According to r²SCAN+rVV10, Mg$_2$Zn$_2$Cd$_2$SSe$_5$ (P3m1) has an effective mass of electrons of 0.17 m₀.

At the rVV10 level, a sheet of 1T-PtSe2 (P-3m1) (2 layers) shows an electron affinity of 4.84 eV.

At the r2SCAN level, AuInSn (R-3m) shows a V/N of 24.4 Å³ per atom.

According to PBEsol, neutral H at an interstitial site (H$_{i}$) in MgZnSn$_2$O$_6$ (R3) (cell size N$_{atoms}$ = 40) has a largest displacement magnitude among host-lattice atoms of 0.248 angstrom.

According to PBE, a (100)-oriented surface of ZrTiO$_4$ (C2/m) (5.1 Å thick film) has a calculated minimum direct energy gap of 2.380 eV. When bulk ZrTiO4 (alloy, Pbcn) is measured, the band gap is 3.65 eV (diffuse reflectance at room temperature).

According to PBE, the (11-20) surface of La2CCl (R-3m) (5.7 Å film) (remark: doubtful: it includes the strain energy of another functional's geometry) has a γ$_{surf}$ of 1.05 J/m2.

At the r2SCAN level, Ti$_8$C$_5$ (R$\bar{3}$m) shows a formation energy of -0.90 eV/atom.

At the PBE0@PBE level, Se at the S position (Se$_{S}$) (site 1 of 4) in 8H-ZnS (sublattice concentration 1/24) shows a calculated widest DOS gap near the Fermi level E$_F$ of 3.828 eV and a calculated HOMO-LUMO gap of 3.828 eV. As measured, undoped ZnS (8H, P63mc) has a band gap of 3.83 eV.

According to PET-OMat-S (machine-learned potential), the (0001) surface of hcp Pb (P63/mmc) (8.9 Å film) has a γ$_{surf}$ of 0.27 J/m2. Measurements on Pb (Fm-3m) find a mean surface energy of 0.56 J/m² (generally measured just below the melting point).

At the PBEsol level, a (110)-oriented surface of GeNiSi (F$\bar{4}$3m) (7.8 Å thick film) shows a workfunction of 4.73 eV.

At the PBE+D3(BJ) level, aurivilliusite (Hg$_2$OI) shows a unit-cell parameter a of 17.97 angstrom, a length of lattice vector b of 7.071 angstrom, a unit cell dimension c of 6.658 angstrom, a ρ of 8.712 g cm⁻³, a mean NN distance of 2.392 angstrom and a β (conventional cell) of 101.2 °. Experimentally, it has a = 17.603, b = 6.981, c = 6.701 Å (crystal structure determination, on the paper's own axes).

According to PBEsol, the (100) surface of Li2PbGeS4 (I-42m) (16.2 Å film) has a γ$_{surf}$ of 0.42 J/m2.

According to HSE06@PBE, a two-dimensional structure of BiSbSTe$_2$ (R3m) (3-layer stack) has a calculated VBM–CBM gap of 0.60 eV.

At the r²SCAN+D3(BJ) level, Al at the Mo position (Al$_{Mo}$) in TiMoSe$_4$ (P$\bar{6}$m2) (sublattice concentration 1/4) shows a density of states within about 0.4 eV of the Fermi energy of 0.510 states/eV per atom.

At the HSE06@PBE level, zinc blende AlP shows a calculated VBM–CBM gap of 2.34 eV. In the lab, AlP (F-43m) shows a band gap of 2.45 eV (300 K).

According to PBEsol, Zn at the Al position (Zn$_{Al}$) in Ni$_{12}$Al$_2$BiSb (Fmm2) (sublattice concentration 1/4) has a density of states within about 0.4 eV of the Fermi energy of 0.838 states/eV per atom.

According to r2SCAN, GaTa$_4$Se$_8$ (F$\bar{4}$3m) has a density of states within about 0.4 eV of the Fermi energy of 0.380 states/eV per atom.

According to RPBE, a (11$\bar{2}$0)-oriented surface of GaAlP$_2$ (R3m) (3.9 Å thick film) has a γ$_{surf}$ of 0.57 J/m2.

At the PBE level, the (110) surface of ScTaMnCo (P4mm) (8.6 Å film) (remark: doubtful) shows a calculated VBM–CBM gap of 0.00 eV.

At the PBEsol level, a (10$\bar{1}$0)-oriented surface of Zr$_3$CN$_2$ (P$\bar{3}$m1) (11.3 Å thick film) shows a density of states within about 0.2 eV of the Fermi energy of 0.329 states/eV per atom.

According to PBEsol, FeCoPtNi (Pmmm) has a density of states within about 0.4 eV of the Fermi energy of 0.846 states/eV per atom, a spin polarization near E$_F$ of -38.54 % and a highest spin magnetic moment among all atomic sites of 2.847 Bohr magnetons.

According to PET-MAD-S 1.6+D3(BJ) (machine-learned potential), a neutral Sb vacancy (site 2 of 3) in BiSb3Se2Te4 (P1) (30-atom cell, from the pure elements) has a ΔE$_f$ of 1.61 eV.

According to SevenNet-0 (machine-learned potential), the (010) surface of TaWSi4 (Cmmm) (11.9 Å film) has a γ$_{surf}$ of 1.19 J/m2.

At the PBEsol level, a (100)-oriented surface of CdAl$_2$ (Immm) (4.3 Å thick film) shows a mean NN distance of 2.901 angstrom, a vertical distance between the film's topmost and bottommost nuclei of 3.033 angstrom and a min. internuclear distance of 2.829 angstrom.

At the LDA level, a (10$\bar{1}$0)-oriented surface of anti-CdI2-type Ta$_2$C (8.0 Å thick film) shows a workfunction of 3.40 eV.

At the r2SCAN level, a neutral Pd vacancy in Pt3PdSi4 (Pm) (32-atom cell) shows a density of states within about 0.4 eV of the Fermi energy of 0.245 states/eV per atom.

At the PET-OMat-S (machine-learned potential) level, AuCuSn$_2$ (Pnnm) shows a bulk modulus of 75 GPa.

At the PBE level, a (11$\bar{2}$0)-oriented surface of 2H-ScCuO$_2$ (8.1 Å thick film) shows an ionization energy of 4.25 eV.

At the PBE+D3(BJ) level, a two-dimensional structure of BiSbSeTe$_2$ (R3m) (number of layers: 1) (remark: doubtful) shows an electron affinity of 4.40 eV.

According to HSE06, a neutral vacant Pb site (Va$_{Pb}$) in Pb$_2$SnTiO$_6$ (P4mm) (cell size N$_{atoms}$ = 40) has a calculated widest DOS gap near the Fermi level E$_F$ of 2.327 eV and a calculated HOMO-LUMO gap of 1.059 eV.

According to PBE, a (110)-oriented surface of Sc$_2$Ta$_2$GaAs (F222) (11.4 Å thick film) has a density of states within about 0.2 eV of the Fermi energy of 0.608 states/eV per atom.

According to PBEsol, LaFeO$_3$ (Pm$\bar{3}$m) has a V/N of 11.0 Å³ per atom. As measured, LaFeO3 (Pnma) has a volume of 12.11 Å³/atom (diffraction).